Computed values

compound & symmetry & case & experiment & method & remark & result \\
\hline
TiWCP & R3m & +3.6% biaxial strain in the (10-10) plane & - & PBEsol & - & electronic DOS in a window of about ±0.2 eV centered on the Fermi energy 0.576 states/eV per atom; ⟨vF⟩ 3.599 10⁵ m/s; E_strain 39.58 meV per atom; mean biaxial stress (tension positive) 13.04 GPa \\
HfNb3N4 & Pm-3m & - & - & r2SCAN & - & electronic DOS in a window of about ±0.2 eV centered on the Fermi energy 0.416 states/eV per atom \\
Ta2Cu & #123 & - & - & r2SCAN & - & electronic DOS in a window of about ±0.2 eV centered on the Fermi energy 0.603 states/eV per atom; ⟨vF⟩ 4.620 10⁵ m/s \\
rocksalt titanium mononitride & - & - & - & LDA & - & electronic DOS in a window of about ±0.2 eV centered on the Fermi energy 0.393 states/eV per atom; ⟨vF⟩ 7.434 10⁵ m/s \\
CrCdSTe & P3m1 & -0.5% uniaxial strain along [1-100] & - & PBEsol & - & electronic DOS in a window of about ±0.2 eV centered on the Fermi energy 0.553 states/eV per atom; ⟨vF⟩ 3.489 10⁵ m/s; spin polarisation of the electronic states near the Fermi level 1.10 %; largest single-site spin moment (m_max) 3.170 μ_B; E_strain 0.105 meV per atom; stress along the uniaxial loading direction (positive for tension) -0.249 GPa \\
B2 RuZr & #221 & - & - & revPBE & - & electronic DOS in a window of about ±0.2 eV centered on the Fermi energy 0.304 states/eV per atom; ⟨vF⟩ 5.873 10⁵ m/s \\
Fe2CoMn & R-3m & - & - & LAK & - & electronic DOS in a window of about ±0.2 eV centered on the Fermi energy 0.579 states/eV per atom; ⟨vF⟩ 4.314 10⁵ m/s; spin polarisation of the electronic states near the Fermi level -31.91 %; largest single-site spin moment (m_max) 2.795 μ_B \\
FePtNi6 & #225 & uniaxial [111] strain of -4.5% & - & LDA & - & electronic DOS in a window of about ±0.2 eV centered on the Fermi energy 1.173 states/eV per atom; spin polarisation of the electronic states near the Fermi level -61.19 %; largest single-site spin moment (m_max) 2.869 μ_B \\
face-centered cubic palladium & - & - & - & revTPSS & - & electronic DOS in a window of about ±0.2 eV centered on the Fermi energy 2.080 states/eV per atom; ⟨vF⟩ 2.949 10⁵ m/s \\
MgTiPBr & Pmm2 & - & - & PBEsol & - & electronic DOS in a window of about ±0.2 eV centered on the Fermi energy 0.780 states/eV per atom; ⟨vF⟩ 1.410 10⁵ m/s; spin polarisation of the electronic states near the Fermi level 73.84 %; largest single-site spin moment (m_max) 1.340 μ_B \\
SrPd2As2 & I4/mmm & +3% biaxial strain in the (001) plane & - & r2SCAN & doubtful: the k-mesh, or the interpolation on it, may be too coarse & electronic DOS in a window of about ±0.2 eV centered on the Fermi energy 0.394 states/eV per atom \\
Si2CGe & #115 & - & - & rev-vdW-DF2 & - & electronic DOS in a window of about ±0.2 eV centered on the Fermi energy 0.163 states/eV per atom; ⟨vF⟩ 4.500 10⁵ m/s \\
Fe2Ni4GeSi & #123 & (001) in-plane biaxial strain of +1% & - & LDA & - & electronic DOS in a window of about ±0.2 eV centered on the Fermi energy 1.243 states/eV per atom; spin polarisation of the electronic states near the Fermi level -58.61 %; largest single-site spin moment (m_max) 2.135 μ_B; E_strain 1.591 meV per atom; mean biaxial stress (tension positive) 1.703 GPa \\
Mn2Cu3Ni3 & #115 & - & - & LDA & doubtful & electronic DOS in a window of about ±0.2 eV centered on the Fermi energy 0.305 states/eV per atom; spin polarisation of the electronic states near the Fermi level 39.06 % \\
RhAl3 & #221 & uniaxial [111] strain of +2% & - & PBEsol & - & electronic DOS in a window of about ±0.2 eV centered on the Fermi energy 0.313 states/eV per atom; ⟨vF⟩ 6.279 10⁵ m/s; E_strain 2.167 meV per atom; stress along the uniaxial loading direction (positive for tension) 2.331 GPa \\
PbSiBi2 & R3m & - & - & vdW-DF-C09 & - & electronic DOS in a window of about ±0.2 eV centered on the Fermi energy 0.497 states/eV per atom; ⟨vF⟩ 7.696 10⁵ m/s \\
monoclinic cobalt monogermanide & #12 & +4.5% shear, axes [010] and [100] & - & PBEsol & - & electronic DOS in a window of about ±0.2 eV centered on the Fermi energy 0.568 states/eV per atom; E_strain 8.929 meV per atom; shearing stress 4.907 GPa \\
Ba2BiPbS6 & #12 & - & - & revPBE & - & electronic DOS in a window of about ±0.2 eV centered on the Fermi energy 0.551 states/eV per atom \\
CaNi5 & P6/mmm & on the lattice of CaZn5 & - & PBE & - & electronic DOS in a window of about ±0.2 eV centered on the Fermi energy 1.609 states/eV per atom; spin polarisation of the electronic states near the Fermi level -76.27 %; largest single-site spin moment (m_max) 0.583 μ_B \\
CoCu & #187 & - & - & r2SCAN & - & electronic DOS in a window of about ±0.2 eV centered on the Fermi energy 0.530 states/eV per atom; ⟨vF⟩ 5.274 10⁵ m/s; spin polarisation of the electronic states near the Fermi level -46.38 %; largest single-site spin moment (m_max) 1.834 μ_B \\
hcp Co & P63/mmc & -1.6% biaxial strain in the (0001) plane & unstrained Co (P63/mmc): ordered moment 1.71 μB (powder, for Co) & WC & - & electronic DOS in a window of about ±0.2 eV centered on the Fermi energy 0.834 states/eV per atom; spin polarisation of the electronic states near the Fermi level -63.73 %; largest single-site spin moment (m_max) 1.583 μ_B \\
CsLaAl2Ge2 & #25 & (001) in-plane biaxial strain of +2.4% & - & PBE & - & electronic DOS in a window of about ±0.2 eV centered on the Fermi energy 0.584 states/eV per atom; mean biaxial stress (tension positive) 1.834 GPa \\
Sn2GeSi & #25 & (001) in-plane biaxial strain of -0.5% & - & LDA & - & electronic DOS in a window of about ±0.2 eV centered on the Fermi energy 0.059 states/eV per atom; E_strain 0.484 meV per atom; mean biaxial stress (tension positive) -0.497 GPa \\
Ta2NbCrV2C4 & Pm & on the lattice of Ta2HfNbV2C4 & - & AM05 & - & electronic DOS in a window of about ±0.2 eV centered on the Fermi energy 0.606 states/eV per atom; largest single-site spin moment (m_max) 0.004 μ_B \\